Simulation summary

With PET-MAD-S 1.6 (machine-learned potential), we obtain for Hf4AlAsN2 in P-6m2 a formation enthalpy of -1.27 eV per atom. Calculations on tetragonal Cr2PtAu5 in I4/mmm with OFR2 yield a DOS near E_F (about ±0.2 eV) of 0.497 states/eV per atom, an electron spin polarization in an energy window around E_F of 61.00 % and a largest single-site spin moment (m_max) of 3.780 Bohr magnetons. With r²SCAN+D4, we obtain for monoclinic Na2LaBiS4 in P2/m a minimum optical phonon frequency ω_min at the Γ point (imaginary modes negative) of 43.72 1/cm, a ⟨ε_∞⟩ of 6.007 and a direction-averaged n(0) of 2.451. With TASK, we obtain for CdP2 in I4122 a theoretical lowest direct bandgap of 2.296 eV. Experimentally, CdP2 (P43212) has a band gap of 2.02 eV (single crystal, 293 K). Calculations on monoclinic K4InI3Br2 in C2/m (uniaxial [010] strain of +1%) with r²SCAN (remark: without LO-TO splitting) yield a highest Γ-point phonon frequency of 124 1/cm. With optB88-vdW, we obtain for H3SBr in R3m (+3% uniaxial strain along [1-100], other dimensions held) a theoretical lowest direct bandgap of 4.853 eV. With EV93, we obtain for trigonal CoBi2O6 in P-31m a DOS near E_F (about ±0.2 eV) of 0.285 states/eV per atom, an electron spin polarization in an energy window around E_F of -93.57 % and a largest single-site spin moment (m_max) of 2.655 Bohr magnetons. Calculations on tetragonal MgHgSe2 in P-4m2 with PBEsol+D3 (remark: doubtful: it relaxed to a cell whose proportions differ from the given one's by over 8%) yield an atomic volume of 26.2 Å³/atom. Calculations on cubic RuCuTi2 in Fm-3m with HSE06 yield an atomic volume of 14.3 Å³/atom. Calculations on tetragonal BaZnGa2Ge in I-4m2 with optB88-vdW (remark: doubtful: it includes the strain energy of another functional's geometry) yield a formation enthalpy of -0.40 eV per atom. With GGA-PBEsol, we obtain for B4PAsSb2 in R3m an elastic tensor component C13 of 41.02 GPa, an elastic tensor component C33 of 303.3 GPa, an elastic tensor component C44 of 94.09 GPa, a Poisson's ratio (Voigt–Reuss–Hill average) of 0.170, a Vickers hardness (empirical model) of 15.78 GPa and a longitudinal sound speed in the polycrystalline material of 6.993 km/s. Calculations on tetragonal BeHg3S4 in I-42m with r²SCAN+D3(BJ)-ATM yield an orientationally averaged effective hole mass (harmonic average) of 0.243 m0. With r²SCAN, we obtain for monoclinic BaSr3Mg2As4 in Cm (remark: doubtful) a CBM effective mass of 0.20 m0. Calculations on monoclinic Cs2RbTlF4 in P2/m with PET-MAD-S 1.6+D3(BJ) (machine-learned potential) yield an atomic volume of 24.0 Å³/atom. With GGA-PBEsol, we obtain for TlLaSTe in R3m a minimum optical phonon frequency ω_min at the Γ point (imaginary modes negative) of 46.38 1/cm, an isotropic average of the lattice thermal conductivity tensor at 300 K of 1.014 W/mK, an in-plane (⊥ c) lattice thermal conductivity at 300 K of 1.135 W/mK, a lattice thermal conductivity κ_L along c at 300 K of 0.773 W/mK and a directionally averaged lattice thermal conductivity at 300 K without isotope scattering of 1.018 W/mK. With LDA+SOC, we obtain for monoclinic Fe2As2O7 in C2/m (using the Fe2P2O7 cell parameters) a DOS near E_F (about ±0.4 eV) of 0.572 states/eV per atom, a largest single-site spin moment (m_max) of 3.535 Bohr magnetons and a largest single-atom μ_orb (magnitude) of 0.079 Bohr magnetons.